Simulation summary

SevenNet-0 (machine-learned potential) gives NbN (space group P-62m) a cell volume per atom of 11.8 Å³ per atom. As measured, NbN (Fm-3m) has a volume of 10.57 Å³/atom (diffraction).
HSE06+D3(BJ) predicts that HfTiTe4 (space group C2/m) has a mean density of states in a window of roughly ±0.4 eV centred on E_F of 0.240 states/eV per atom.